{"compound": "cubic TiSrO3", "method": "PBE", "remark": "without LO-TO splitting", "highest phonon wavenumber at q = 0 (without LO–TO splitting) [cm-1]": 509, "measured": "highest zone-centre phonon 546 cm⁻¹ (cubic perovskite, earlier experimental reports)"}